Computed values

orthorhombic Ta<sub>5</sub>Ge in Cmmm, #65 by DFT-r2SCAN => elongation of the equilibrium shape 1.09, flatness of the equilibrium shape 1.05, mean surface energy of the equilibrium shape 2.349 J/m², formation energy of a 5 nm particle 0.209 eV per atom, sphericity of the equilibrium shape 0.94
rhombohedral ScNbC<sub>2</sub> in R-3m, #166 by r2SCAN+rVV10 => formation energy -0.78 eV per atom
pseudobrookite-type CoTi<sub>2</sub>O<sub>5</sub> by r2SCAN+U => largest atomic moment 2.54 μB, magnetisation 0.00 T, lead of parallel spins over the best other order -12 meV per magnetic atom
hexagonal LuTa<sub>7</sub>O<sub>19</sub> in P-6c2, #188 by DFT-HSE06 => volume 12.2 Å³ per atom
rhombohedral Bi<sub>3</sub>ScO<sub>6</sub> in R-3, #148 by DFT-r2SCAN => density 7.95 g/cm³, energy above competing phases 59 meV/atom, cohesive energy 4.66 eV/atom
tetragonal CuHg<sub>2</sub>BS<sub>4</sub> in I-4, #82 by r2SCAN+rVV10 => density 6.61 g/cm³, energy above competing phases 33 meV/atom, cohesive energy 3.35 eV/atom
orthorhombic LaInO<sub>3</sub> in Pnma, #62, neutral La vacancy defect (Vac<sub>La</sub>) by DFT-r2SCAN => change of the net moment by a vacancy 1 μB
orthorhombic GdTeI in Pmmn, #59 by DFT-r2SCAN => bulk modulus 14 GPa
trigonal RaSr<sub>2</sub>O<sub>3</sub> in P-3m1, #164 by DFT-r2SCAN => density 6.50 g/cm³, energy above competing phases 44 meV/atom, cohesive energy 5.03 eV/atom
orthorhombic Nb<sub>3</sub>B<sub>4</sub> in Immm, #71 by DFT-PBEsol => shear modulus 217 GPa, Young's modulus 521 GPa
orthorhombic MgCd<sub>3</sub>Te<sub>4</sub> in Amm2, #38 by r2SCAN+rVV10 => net magnetic moment 0.00 μB per atom
delafossite CuRhO2 in R-3m, (01-12) surface by DFT-r2SCAN => surface energy 1.16 J/m²
alpha-Ni<sub>2</sub>SiO<sub>4</sub>, neutral O vacancy defect (Vac<sub>O</sub>), O-rich by r2SCAN+U => formation energy 5.64 eV
cubic Ti<sub>3</sub>InN (100) surface in Pm-3m, #221 by r2SCAN+rVV10 => surface energy 2.00 J/m²
Ge2TeSe in Pmc21 by r2SCAN+D4 => bulk modulus 24 GPa [observed: Ge2TeSe (alloy, R3m): bulk modulus = 43 GPa (synchrotron powder XRD in a diamond anvil cell)]
monoclinic Bi<sub>8</sub>OsSb<sub>3</sub>S<sub>16</sub>Br<sub>4</sub> in C2/m, #12 by DFT-HSE06 => computed band gap 0.52 eV
orthorhombic NdNiGa<sub>4</sub> in Cmcm, #63 by DFT-r2SCAN => shear modulus 52 GPa, Young's modulus 131 GPa
Ga2SbAs in I-42d, (102) surface by DFT-r2SCAN => adsorption energy of whole CH4 in r2SCAN -0.09 eV
orthorhombic Ca<sub>3</sub>AlAs<sub>3</sub> in Pnma, #62 by DFT-r2SCAN => density 3.59 g/cm³, energy above competing phases -30 meV/atom, cohesive energy 3.90 eV/atom
Cs12Hg12GaSb11Se36 in Cm, (11-2) surface by DFT-r2SCAN (remark: perhaps lowered by a distortion) => surface energy 0.18 J/m²
rhombohedral Sn<sub>5</sub>Te<sub>6</sub> in R-3m, #166 by DFT-r2SCAN => volume 32.7 Å³ per atom
tetragonal ErTiGe (001) surface in P4/nmm, #129 by DFT-r2SCAN => work function 2.80 eV
monoclinic NdCoC<sub>2</sub> in Cc, #9 by DFT-r2SCAN (remark: 4f moments left out; the magnetic order is undecided) => largest atomic moment 0.24 μB, magnetisation 0.00 T, size of the spin polarisation at Fermi level 0.00 %, lead of parallel spins over the best other order -2 meV per magnetic atom
monoclinic Y<sub>4</sub>CoCu<sub>3</sub> in Pm, #6 by DFT-r2SCAN => formation energy -0.19 eV per atom